Computed values

BEEF-vdW run on L12 Cu3Zn finished: density of states within about 0.4 eV of the Fermi level = 0.278 states/eV per atom
DFT (PBEsol) run on CuGdO2, film with its surfaces parallel to the (11-20) planes, approximately 7 Å thick, indexed in the ordered unit cell, with Co on the outermost Gd sites finished: largest spin moment on one atom = 6.854 μB
PBEsol+SOC run on AmP in Fm-3m, (001) surface, 8.4 Å film finished: work function = 3.62 eV
HSE06 hybrid DFT run on (010) Al3HfNiRh2Zr2 surface in Amm2, orthorhombic, 6.1-Å-thick slab finished: calculated band gap = 0.00 eV
TM run on O6Sr2TiZr in C2/m, monoclinic, neutral Ti on the Sr site, 30-atom cell, μ_i = μ_i(pure element) (remark: doubtful: it includes the strain energy of another functional's geometry) finished: formation energy = 3.57 eV
rVV10 run on SSeW in Pmma, orthorhombic, 2D slab, 4 monolayers finished: hole mass (harmonic mean over directions) = 0.790 m_e
DFT (PBEsol) run on TeZr7 in Fm-3m, cubic, neutral Te on the Zr site (next to 12 Zr), 32-atom supercell finished: density of states within about 0.4 eV of the Fermi level = 1.108 states/eV per atom
sX-LDA run on Be6S5Se in P31m, trigonal finished: hole mass (harmonic mean over directions) = 0.645 m_e
HSE06 hybrid DFT run on (100) BiLaO2Te surface in I4mm, tetragonal, 8.1-Å-thick slab finished: mean distance to the nearest neighbour = 2.370 Å, distance between the film's outermost nuclei = 6.286 Å, shortest distance between two atoms = 2.066 Å
HSE06 hybrid DFT run on (101) Ruddlesden-Popper Fe2O6Sr3 surface in I4/mmm, tetragonal, 3.7-Å-thick slab (remark: not the ground state) finished: largest spin moment on one atom = 3.890 μB
HSE06 hybrid DFT run on Al2C4Ta5Ti in P-3m1, trigonal, Sc-on-Ta substitution (site 2 of 3), substituted fraction x = 1/20 finished: substitution energy = 0.04 eV
r2SCAN meta-GGA run on CsIF6 in R-3, (11-20) surface, 4.1 Å film finished: mean distance to the nearest neighbour = 2.126 Å, distance between the film's outermost nuclei = 3.044 Å, shortest distance between two atoms = 1.989 Å
r2SCAN meta-GGA run on AlCuTi in Imma, orthorhombic, Ga-on-Al substitution, substituted fraction x = 1/12 finished: lattice constant a = 4.946 Å, lattice constant b = 5.074 Å, lattice constant c = 6.910 Å, mean distance from the doped site to its 6 nearest neighbours = 2.501 Å, change in volume per atom = -0.174 %
DFT (PBEsol) run on CoMn5 in Cmmm, orthorhombic (remark: doubtful) finished: transverse speed of sound in a polycrystal = 3.946 km/s, elastic Debye temperature = 592.9 K
r2SCAN meta-GGA run on KS (dipotassium disulfide) in P-62m, hexagonal, Se-on-S substitution (site 1 of 2), substituted fraction x = 1/18 finished: substitution energy = 0.05 eV
HSE06 hybrid DFT run on (001) Hf2N3Y2 surface in C2/m, monoclinic, 16.4-Å-thick slab (remark: doubtful: it includes the strain energy of another functional's geometry) finished: surface energy = 1.78 J/m²
DFT (PBEsol) run on NaLiMnI2Br2 in C2 finished: bulk modulus = 8 GPa
r2SCANh run on ZnO2 (zinc peroxide) in Pa-3, cubic, Nb-on-Zn substitution, substituted fraction x = 1/8 (remark: doubtful) finished: calculated widest gap near the Fermi level = 1.533 eV; vs experiment: ZnO2 (Pa-3): band gap 4.6 eV (nanostructure, optical absorption)
DFT (PBEsol) run on Al3Ga2O8 in C2/m, monoclinic finished: volume = 9.8 Å³ per atom
DFT (PBEsol) run on Au3MnTi4 in P4/mmm, tetragonal finished: density of states within about 0.4 eV of the Fermi level = 0.958 states/eV per atom, spin polarisation near the Fermi level = -0.31 %, largest spin moment on one atom = 0.349 μB
r2SCAN meta-GGA run on AgMg2Y in Cmcm, orthorhombic, Sc-on-Y substitution, substituted fraction x = 1/8 finished: lattice constant a = 4.192 Å, lattice constant b = 10.63 Å, lattice constant c = 8.301 Å, mean distance from the doped site to its 13 nearest neighbours = 3.307 Å, change in volume per atom = -0.840 %
TPSS run on AgInSn in F-43m, Ga substituting for In, 1 in 8 (remark: doubtful) finished: density of states within about 0.4 eV of the Fermi level = 0.357 states/eV per atom
HSE06 hybrid DFT run on (10-10) Au4Mg3Y2 surface in P-3m1, trigonal, 8.2-Å-thick slab (remark: doubtful: it includes the strain energy of another functional's geometry) finished: surface energy = 1.03 J/m²
TM run on AlGaNi2Rh2Ti2 in P-4m2, tetragonal, neutral Al on the Ga site, 32-atom cell, μ_i = μ_i(pure element) (remark: doubtful: it includes the strain energy of another functional's geometry) finished: formation energy = -0.24 eV